## BaLa$_2$In$_2$Se$_7$ (Pbam)
r2SCAN+D3 results
lattice constant a: 12.134 Å
unit-cell parameter b: 12.959 Å
lattice constant c: 4.203 Å

## chalcopyrite LiGaTe$_2$
r2SCAN+D4 results
lattice constant a: 6.336 Å
lattice constant c: 11.782 Å
expt.: a = 6.338, c = 11.701 Å (chalcopyrite, 300 K, powder XRD)

## MnP-type PdGe
vdW-DF-cx results
lattice constant a: 5.768 Å
unit-cell parameter b: 3.549 Å
lattice constant c: 6.224 Å
expt.: a = 5.8, b = 3.5 Å (powder, X-ray diffraction, on the paper's own axes)

## β-CdTeO3 (Pnma)
vdW-DF-cx results
lattice constant a: 7.365 Å
unit-cell parameter b: 14.457 Å
lattice constant c: 11.035 Å
expt.: a = 7.458, b = 14.522, c = 11.046 Å (293 K, diffraction, on the paper's own axes)